Simulation summary

Task: estimate the r2SCAN, of the electrons alone, at long wavelengths result for Ba₆B₁₄O₂₇ in #5.
Answer: refraction index 1.623 and optical birefringence 0.143

Task: estimate the PBE result for IrNiLuB in #5.
Answer: crystallographic density Dx 12.67 g cm⁻³, decomposition energy ΔEd (compound minus competing phases) 3 meV/atom, cohesive energy (E_coh) 6.28 eV/atom and density of states at the Fermi level 0.58 per eV per atom

Task: estimate the PBEsol result for calcite-type AlBO3 in R-3c (window: 770 1250).
Answer: frequency of the most intense IR-active phonon from 770 to 1250 cm⁻¹ 1243 cm⁻¹, integrated molar absorption coefficient of the strongest IR line from 770 to 1250 cm⁻¹ 2164 km/mol per formula unit, total IR intensity per unit volume between 770 and 1250 cm⁻¹ 54.50 km/mol per Å³, strength of the most intense infrared absorption line from 770 to 1250 cm⁻¹, normalised to the whole-spectrum total 48 % and frequency of the highest optical mode at q = 0 neglecting LO–TO splitting 1249 cm⁻¹

Q: What does PBE give for Be₁₂Pd in #139 (compare: mixture)?
A: The electronic band gap at the PBE level is 0.00 eV.

Task: estimate the r2SCAN+rVV10 result for Ag₃CsS₂ in #164.
Answer: pressure dependence of the mean index of refraction d⟨n⟩/dP 112.85 10⁻³ per GPa, highest photoelastic stress coefficient 145.7 per TPa, maximum M2 (longitudinal acoustic mode) 621.54 10⁻¹⁵ s³/kg and highest value of the Brillouin figure n⁷p²/(ρv) 1318.1 10⁻⁹ m² s/kg

Task: estimate the r2SCAN+rVV10 result for CaRbI₃ in #167.
Answer: volume 44 A^3/atom

Task: estimate the PBEsol, at 300 K with vibrations result for TbZn in Pm-3m.
Answer: V(300 K) from PBEsol including phonons 21.98 A^3/atom
Measurements on it find a volume of 22.86 Å³/atom (diffraction).

Q: What does r2SCAN with independent particles and HSE06's gap give for Ba4BeO3Te2 in P63/mmc?
A: The high-frequency dielectric constant ε∞ in the independent-particle approximation is 4.44, the constringence is 10.9, the polarization-dependent absorption edge shift is 0.04 eV, the theoretical maximum solar cell efficiency for a film 500 nm thick is 1.9 % and the linear absorption coefficient at a wavelength of 589 nm is 0.00 per μm.

Task: estimate the LDA against the same mixture result for Ru₂BaSb₂ in #139 (compare: mixture).
Answer: LDA energy relative to the mixture of competing phases 59 meV/atom

Task: estimate the r2SCAN+D4 result for Li2HgO2 in I4/mmm.
Answer: crystallographic density Dx 5.93 g cm⁻³ and decomposition energy ΔEd (compound minus competing phases) -119 meV/atom

Task: estimate the r2SCAN+D4 result for Si₂Se₃Cl₂ in #44.
Answer: volume 27 A^3/atom

Q: What does r²SCAN give for Ti3N2H2 in R-3m?
A: The 300 K resistivity of 8-nm-wide square nanowires calculated with the r²SCAN functional is 29.2 micro-ohm cm.

Q: What does r²SCAN give for PtMgNd₂O₆ in #14?
A: The volume is 12 A^3/atom.

Task: estimate the r2SCAN+rVV10 result for HgNaCl in #129.
Answer: volume 24 A^3/atom

Task: estimate the PBEsol, of the electrons alone, at long wavelengths result for Sr₄As₂O in #139.
Answer: refraction index 2.841 and optical birefringence 0.146

Q: What does r²SCAN give for TaNaS₂ in #194 (temperature: 300)?
A: The Γ_4ph/Γ_total of heat-carrying phonons at 300 K (r2SCAN, BTE) is 7 % and the κ-weighted median phonon MFP (r2SCAN, BTE, 300 K) is 67.7 nm.

Task: estimate the HSE06 result for ZnMg₂As₂ in #156.
Answer: total magnetic moment per atom 0.0 μ_B/atom

Q: What does G₀W₀@r2SCAN give for Al2Se3 in Cc?
A: The min. Eg^dir (G0W0, r2SCAN start) is 3.59 eV and the Eg,dir − Eg (G0W0 on r2SCAN) is 0.00 eV.
Experiment gives Al2Se3 (Cc) a band gap of 3.1 eV.

Task: estimate the PBEsol result for CH₂N₂ in #43.
Answer: heat of formation -0.1 eV/atom

Task: estimate the r²SCAN result for CsCl-type FeTi.
Answer: lowest principal value of ρe-ph at 300 K from the r2SCAN functional 6.61 micro-ohm cm, resistivity anisotropy ρ_max/ρ_min (r2SCAN) 1, phonon contribution to the resistivity at 77 K (Ziman formula, r2SCAN meta-GGA) 0.54 micro-ohm cm, relative temperature coefficient of the electron-phonon resistivity, d(ln ρ)/dT, at 300 K 0.408 % per K, r2SCAN Drude scattering time τ at 300 K 53.7 fs and plasma energy ħω_p (r2SCAN) 3.71 eV

Task: estimate the r²SCAN result for cesium triborate in #19.
Answer: crystallographic density Dx 3.31 g cm⁻³, decomposition energy ΔEd (compound minus competing phases) -22 meV/atom and cohesive energy (E_coh) 6.31 eV/atom
In experiments on it, the density is 3.357 g/cm³ (single crystal).

Task: estimate the PBEsol result for Ir₂KP₂ in #139.
Answer: heat of formation -0.6 eV/atom

Q: What does r²SCAN give for TiCaK₂O₄ in #82?
A: The volume is 18 A^3/atom.

Q: What does a learned potential, harmonic, on a structure that the potential relaxed and DFT didn't give for GaLu₃O₆ in #148?
A: The lowest Γ-point optical phonon frequency from a machine-learned potential (negative if imaginary) is 89 cm⁻¹, the maximum phonon frequency at Γ from a machine-learned interatomic potential (no NAC) is 663 cm⁻¹, the lowest vibrational wavenumber among modes that double the unit cell (machine-learned force field, negative when imaginary) is 64 cm⁻¹, the frequency of the most unstable phonon mode with a machine-learned interatomic potential (negative, or 0 if all modes are stable) is 0 cm⁻¹, the highest phonon frequency from a machine-learned interatomic potential is 676 cm⁻¹ and the average vibrational frequency calculated with a machine-learned force field is 335 cm⁻¹.